Calculated properties

Formula; Space group; Case; Method; Volume [Å³/atom]; measured
Al3InSb2As2; Cm; +0.8% biaxial strain in the (010) plane; PET-MAD-S 1.6+D3(BJ) (machine-learned potential); 27.2; -
Ag5Pt; P-6m2; -; PET-OMat-S (machine-learned potential); 17.2; -
ZnBeS2; Pmn2_1; -; r²SCAN; 16.9; -
MoSe3; Imma; -; HISS; 22.2; -
In4As2PSb; I-4; -; r²SCAN; 29.3; -
SnAgPd2; P4/mmm; -; PET-OMat-S (machine-learned potential); 17.5; -
PbSnGeCSi8; P1; -; SevenNet-l3i5 (machine-learned potential); 21.1; -
Al3GaSb2Bi2; Fmm2; -1% uniaxial strain along [010]; r²SCAN; 30.5; -
FeVNb; Imma; -2.4% biaxial strain in the (010) plane; r²SCAN; 13.3; -
PdNaRbC2; P3m1; -; LDA; 21.5; -
VSiSb; P4/nmm; -; mBEEF; 15.9; -
Sc2ZnO4; R3m; at 4 GPa; r²SCAN+D3(BJ); 11.8; -
Rh2RuTi3; P4/mmm; -; LDA; 14.0; -
SnGe; C2/m; at 2 GPa; AM05; 27.8; -
In2Co2LaB; P4/mmm; -; PET-OMat-S (machine-learned potential); 17.6; -
Cu2BaSrAs2; P-3m1; -; HSE06; 23.9; -
SiGe; P-3m1; -0.75% biaxial strain in the (0001) plane; GFN1-xTB (tight binding); 22.8; -
CuAuSr2; Amm2; -; r²SCAN; 28.8; -
Al3PAs2; I-4m2; -; r²SCAN; 22.0; -
LiMgInO3; Imm2; -; LDA; 10.1; -
Ag2PbSiS2Se2; Fmm2; -; PET-OMAD-S (machine-learned potential); 24.1; -
Fe3Ir3CrV; P-6m2; -; MACE-MPA-0 (machine-learned potential); 12.9; -
hexagonal lithium zinc antimonide; -; -; GGA-PBEsol; 19.7; -
AlPt2Lu2; Immm; -; GGA-PBEsol; 19.4; -
B1 strontium monosulfide; -; +1.6% uniaxial strain along [111]; GGA-PBEsol; 26.8; unstrained SrS (Fm-3m): volume 27.26 Å³/atom (diffraction)
tetragonal SiS2; I-42d; +0.8% biaxial strain in the (001) plane; r²SCAN; 22.4; unstrained SiS2 (I-42d): volume 21.34 Å³/atom (diffraction)
Ga4Ta4Sc3Hf; I4mm; -; GGA-PBEsol; 18.7; -
ZrHf4S9Te; P3m1; -; rVV10; 23.6; -
Zn3AgLa2; P-6m2; -; HSE06; 23.8; -
GaAuZr; F-43m; +0.75% uniaxial strain along [001]; r²SCAN+rVV10; 20.4; -
Zr2NaSbTe2; R-3m; -; MACE-MPA-0 (machine-learned potential); 27.6; -
barium platinate (BaPtO3); C2/m; -; MACE-MPA-0 (machine-learned potential); 16.1; -